Calculated properties

With r2SCAN, we obtain for Ga3P2As in P3m1 a cell volume per atom of 21.1 A^3/atom. Calculations on niobium titanium nickel silicide (NbTi₂Ni₂Si₃) in Pm with vdW-DF yield a cell volume per atom of 14.8 A^3/atom. Calculations on lanthanum boride (LaB₆) in Pm3̄m with PBE yield a cell volume per atom of 10.2 A^3/atom. Experimentally, it has a volume of 10.26 Å³/atom (diffraction). With PBE, we obtain for Pb2MoO5 in C2/m (+1% uniaxial strain along [010]) a cell volume per atom of 18.7 A^3/atom. In experiments on unstrained Pb2MoO5 (C2/m), the volume is 16.98 Å³/atom (diffraction).